Computed values

Al4 Co1 Ni3 (space group R3, rhombohedral) by r2SCAN -> density of states at the Fermi level 0.672 states/eV per atom
Mn1 P1 S3 (space group C2/m, monoclinic), (001)-plane biaxial strain: +1.6% by HSE06 -> calculated smallest direct gap 2.904 eV, largest spin moment on one atom 4.461 μB [experiment: unstrained Mn1 P1 S3 (C2/m): optical gap 2.94 eV (with localised transitions between d levels at lower energies, at 5 K), ordered moment 4.43 μB (for Mn, by neutron diffraction)]
Ge1 O4 Sn1 (space group P2/c, monoclinic), (100)-plane biaxial strain: -1.2% by r2SCAN -> lowest optical phonon at the zone centre (negative if imaginary) 158.6 cm⁻¹, mean electronic relative permittivity 4.144, long-wavelength refractive index (mean over directions) 2.036
Al2 As1 P1 (space group R3m, rhombohedral) by HSE03 -> calculated band gap 1.81 eV
hausmannite (Mn3O4), -2.25% [001] uniaxial strain, lateral dimensions fixed by PBE (remark: not the ground state) -> calculated band gap 0.00 eV
CuI (space group P3m1), +1% biaxial strain in the (0001) plane by PBE+D3(BJ) -> hole mass (harmonic mean over directions) 0.656 m_e, energy relative to the unstrained cell 1.196 meV/atom, mean in-plane stress, positive in tension 0.767 GPa [experiment: unstrained CuI (γ, F-43m): hole mass 1.4 m_e]
Ge1 Pb1 Sn2 (space group Pm, monoclinic) by PET-OMAD-S (machine-learned potential) -> volume 33.2 Å³ per atom
As1 Ga1 by MACE-MPA-0 (machine-learned potential) -> Vickers hardness (empirical estimate) 5.016 GPa, longitudinal speed of sound in a polycrystal 4.629 km/s, transverse speed of sound in a polycrystal 2.557 km/s, elastic Debye temperature 295.6 K [experiment: Knoop hardness 750 kgf/mm² (50 g load), longitudinal speed of sound 5.24 km/s, transverse speed of sound 3.35 km/s (single crystal, 300 K, piezoelectrically active shear mode), Debye temperature 344 K (cubic)]
Ge1 Nb1 Si1 Zr1 (space group Pmmm, orthorhombic) by PBEsol -> density 6.974 g/cm³, mean distance to the nearest neighbour 2.648 Å, lattice constant a 3.737 Å, lattice constant b 4.755 Å, lattice constant c 7.634 Å, mean distance from the Nb site to its 12 nearest neighbours 2.886 Å
Ga5NP2As2 (space group R3m) by PBE -> formation energy -0.22 eV per atom
C5 Ge1 Si4 (space group I-4, tetragonal) by revPBE+SOC (remark: doubtful: it includes the strain energy of another functional's geometry) -> formation energy -0.13 eV per atom
Ge1 Sb2 Sc2 Se7 (space group P-3m1, trigonal), +1.5% biaxial strain parallel to (0001), zero out-of-plane strain by GLLB-SC -> calculated band gap 0.90 eV
cubic Y2O3, (001)-plane biaxial strain: -1% by PBEsol (remark: doubtful) -> hole mass (harmonic mean over directions) 4.666 m_e
Hf3 Se8 Zr1 (space group P-4m2, tetragonal) by LAK (remark: doubtful: it includes the strain energy of another functional's geometry) -> formation energy -1.09 eV per atom
TaSi3C3Sn (space group R3m) by rev-vdW-DF2 -> calculated band gap 0.00 eV
S2 Sc2 Se1 (space group I-4m2, tetragonal) by r2SCAN (remark: doubtful: it includes the strain energy of another functional's geometry) -> formation energy -1.87 eV per atom
C1 Sn5 (space group P3m1, trigonal) by SCAN -> volume 28.6 Å³ per atom
F4 K2 Pb1 (space group I4/mmm, tetragonal) by PBEsol -> hole mass (harmonic mean over directions) 0.552 m_e
Bi1 Cl3 (space group Pm-3m, cubic), (001)-plane biaxial strain: +1% by PBEsol -> density 3.317 g/cm³, mean distance to the nearest neighbour 2.697 Å, shortest distance from Cl to its first shell of neighbours 2.682 Å, longest distance from Cl to its first shell of neighbours 2.712 Å, strain normal to the (001) plane -0.121 % [experiment: unstrained Bi1 Cl3 (Pna21): density 4.75 g/cm³ (printed as specific gravity)]
As1 Ir1 S1 (space group Pmn21, orthorhombic) by LDA -> mean electron effective mass 0.55 electron masses
TiBiFe2O6 (space group R3) by CHGNet 0.3.0 (machine-learned potential) (remark: without LO-TO splitting) -> highest zone-center phonon frequency 587 cm⁻¹
Zr2TaCo2Si3 (space group Cmc21) by PW91 -> density of states within about 0.4 eV of the Fermi level 0.648 states/eV per atom
MgSb2O6 (space group Cmmm) by MACE-MPA-0 (machine-learned potential) -> bulk modulus 148 GPa
Ag1 O2 Y1 (space group P63/mmc, hexagonal), (11-20)-plane biaxial strain: -0.5% by PBEsol -> lattice constant a 3.479 Å, lattice constant c 12.19 Å, density 5.921 g/cm³, mean distance to the nearest neighbour 2.082 Å, shortest distance from Y to its first shell of neighbours 2.254 Å, longest distance from Y to its first shell of neighbours 2.260 Å